## lanthanum thallium selenide LaTlSe$_2$ (space group R$\bar{3}$m, no. 166)
WC results
m$_e$*: 1.35 mₑ

## A15 Zr3Sn (space group Pm-3n)
PBEsol results
N(E) within ~0.2 eV of E$_F$: 1.387 states/eV per atom
Voigt–Reuss–Hill shear modulus: 43.73 GPa
Young's modulus (Voigt–Reuss–Hill average): 116.0 GPa
second-order elastic constant C$_{11}$: 201.9 GPa
second-order elastic constant C$_{12}$: 66.19 GPa
second-order elastic constant C$_{44}$: 32.34 GPa

## ordered ZnS$_{0.5}$Se$_{0.5}$ (space group R3m, no. 160), external pressure of 4.5 GPa
PBEsol+D3 results
harmonic mean of the directional hole effective masses: 0.303 mₑ

## palladium carbide Pd$_2$C (space group I4/mcm, no. 140)
PBEsol+DMFT results
highest long-lived on-site d-electron moment in the paramagnetic (PM) phase: 0.029 μ_B
largest instantaneous d-electron local moment: 0.853 μ_B
quasiparticle mass renormalisation: 1.048

## zirconium copper sulfide ZrCu$_3$S$_4$ (space group P$\bar{4}$3m, no. 215), -1.5% biaxial strain parallel to (001)
r2SCAN results
ρ$_{calc}$: 4.095 g cm⁻³
average distance from each atom to its closest neighbor: 2.388 Å
shortest Cu–X distance (X in the first shell): 2.386 Å
longest center-to-vertex distance in the Cu coordination polyhedron: 2.388 Å
lattice strain perpendicular to the (001) planes: 0.470 %

## calcium manganese antimonide CaMnSb$_2$ (space group P4/nmm, no. 129), +3% biaxial strain parallel to (001)
r2SCAN results
a: 4.467 Å
c: 10.89 Å
ρ$_{calc}$: 5.174 g cm⁻³
average distance from each atom to its closest neighbor: 3.010 Å
shortest Sb–X distance (X in the first shell): 2.771 Å
longest center-to-vertex distance in the Sb coordination polyhedron: 3.339 Å
expt.: unstrained CaMnSb2 (SrZnSb2 type, Pnma): density = 5.43 g/cm³ (single crystal, X-ray density, X-ray diffraction)

## strontium lead tin oxide Sr$_3$PbSn$_2$O$_9$ (space group P$\bar{3}$m1, no. 164)
MS-PBEl results
formation energy per atom: -1.95 eV per atom

## C$_{12}$H$_{12}$O$_4$ (space group C2/m, no. 12), external pressure of 3 GPa
rVV10 results
lowest optical-branch frequency at the BZ center (negative for an imaginary mode): 33.77 1/cm

## zinc-blende cadmium selenide
PBEsol results
volume: 28.2 Å³ per atom
expt.: CdSe (P63mc): volume = 28.05 Å³/atom (diffraction)

## TiGeO4 (space group Cmmm), on the lattice of SnGeO4
GW (G0W0@PBE) results
theoretical E$_{gap}$: 2.33 eV

## ordered NiMoSi$_{1.5}$Ge$_{0.5}$ (space group P4mm, no. 99)
vdW-DF-cx results
remark: doubtful: it includes the strain energy of another functional's geometry
formation energy per atom: -0.16 eV per atom

## Sr-Pt-Cu-Ga compound SrPtCuGa$_2$ (space group P4/nmm, no. 129)
PET-MAD-S 1.6 (machine-learned potential) results
remark: without LO-TO splitting
maximum zone-center phonon frequency (no LO-TO splitting): 197 1/cm

## Ta-Pb compound Ta$_3$Pb (space group I$\bar{4}$2m, no. 121), -4.5% biaxial strain parallel to (110)
HSE06 results
N(E) within ~0.4 eV of E$_F$: 0.516 states/eV per atom
strain energy: 56.53 meV atom⁻¹
average of the two in-plane principal stresses (tension taken as positive): -7.282 GPa

## chromium vanadium tungsten nitride CrV$_2$WN$_4$ (space group P$\bar{6}$m2, no. 187), -3% [0001] uniaxial strain
r2SCAN results
volume: 8.7 Å³ per atom

## CuIn$_2$PSe$_2$ (space group I$\bar{4}$m2, no. 119)
SevenNet-0 (machine-learned potential) results
Voigt–Reuss–Hill shear modulus: 21.00 GPa
Young's modulus (Voigt–Reuss–Hill average): 55.65 GPa
second-order elastic constant C$_{11}$: 86.82 GPa
second-order elastic constant C$_{12}$: 31.42 GPa
second-order elastic constant C$_{13}$: 42.21 GPa
second-order elastic constant C$_{33}$: 72.33 GPa

## Ba-Ni-Mn compound Ba$_6$NiMn (space group P$\bar{3}$1c, no. 163)
PBEsol results
remark: not the ground state
N(E) within ~0.4 eV of E$_F$: 1.178 states/eV per atom
near-E$_F$ spin polarization: -24.56 %
Voigt–Reuss–Hill shear modulus: 7.12 GPa
Young's modulus (Voigt–Reuss–Hill average): 17.62 GPa
second-order elastic constant C$_{11}$: 20.48 GPa
second-order elastic constant C$_{12}$: 5.81 GPa

## zinc tungsten selenide ZnWSe$_4$ (space group P2/c, no. 13)
PBEsol results
volume: 21.9 Å³ per atom

## ordered Mg$_{0.25}$Cd$_{0.25}$Zn$_{0.5}$Te (space group P3m1, no. 156)
TASK results
harmonic mean of the directional hole effective masses: 0.379 mₑ

## Hg5Se4Te (space group P3m1), -0.5% uniaxial strain along [0001]
PET-OMAD-S (machine-learned potential) results
volume: 29.9 Å³ per atom

## laitakarite (Bi4Se3) (space group R-3m)
PBEsol results
formation energy per atom: -0.27 eV per atom

## NaCl-type gallium(II) telluride, +1% [110] uniaxial strain
r2SCAN results
ρ$_{calc}$: 6.489 g cm⁻³
average distance from each atom to its closest neighbor: 2.920 Å
shortest Ga–X distance (X in the first shell): 2.920 Å
longest center-to-vertex distance in the Ga coordination polyhedron: 2.940 Å
average transverse strain: -0.325 %
expt.: unstrained GaTe (monoclinic, C2/m): density = 5.44 g/cm³

## Pt-Pd-Ni compound PtPdNi$_2$ (space group R$\bar{3}$m, no. 166), FM
r2SCAN results
formation energy per atom: 0.07 eV per atom

## K6GaBAs4 (space group C2)
PET-MAD-S 1.6+D3(BJ) (machine-learned potential) results
lowest optical-branch frequency at the BZ center (negative for an imaginary mode): 29.80 1/cm

## Pt-Ag-Cu-Sn compound PtAg$_2$CuSn$_2$ (space group Immm, no. 71)
SevenNet-l3i5 (machine-learned potential) results
Voigt–Reuss–Hill shear modulus: 11.29 GPa
Young's modulus (Voigt–Reuss–Hill average): 32.27 GPa
Poisson's ratio (Voigt–Reuss–Hill average): 0.430
polycrystalline P-wave velocity: 2.999 km/s
transverse elastic wave velocity in the polycrystal: 1.053 km/s
Debye temperature from elastic constants: 132.7 K